* rhombohedral CaIn2SnO6 (No. 146), biaxial ε_∥ = +1.5%, (10-10) plane: GGA-PBEsol volume 13.2 Å³ per atom
* monoclinic Li2Zn2AsP (No. 8): r2SCAN+D3(BJ)-ATM volume 15.5 Å³ per atom
* ScAlGe (Cmcm): rSCAN volume 17.9 Å³ per atom
* rhombohedral CSi7 (No. 146): PET-OMat-S (machine-learned potential) volume 15.9 Å³ per atom
* tetragonal TiW (No. 129): DFT-LDA volume 15.5 Å³ per atom
* orthorhombic InGa2AuAs4 (No. 25): r2SCAN meta-GGA volume 24.4 Å³ per atom
* monoclinic GaAl2BN4 (No. 6): DFT-LDA volume 9.2 Å³ per atom
* rhombohedral MgHgZn2Se4 (No. 160): PET-OMat-S (machine-learned potential) volume 26.2 Å³ per atom
* tetragonal CaTl2SnSe4 (No. 121): BEEF-vdW volume 31.3 Å³ per atom
* tetragonal RaAgSF (No. 129): r2SCAN meta-GGA volume 22.4 Å³ per atom
* orthorhombic Co2TaSi2 (No. 69): HSE06 hybrid DFT volume 12.3 Å³ per atom
* trigonal Mg2HgZn5Te8 (No. 156): HSE06 hybrid DFT volume 30.9 Å³ per atom
* monoclinic Sr2ThLi2S5 (No. 12): MACE-MPA-0 (machine-learned potential) volume 23.5 Å³ per atom
* orthorhombic In3GaAl2Sb6 (No. 25): PET-OMAD-S (machine-learned potential) volume 31.7 Å³ per atom
* hexagonal Zr4N2SbS (No. 187): HSE06 hybrid DFT volume 15.9 Å³ per atom
* SrO2 (Immm): MS2 volume 15.3 Å³ per atom [measured: SrO2 (I4/mmm): volume = 13.76 Å³/atom (diffraction)]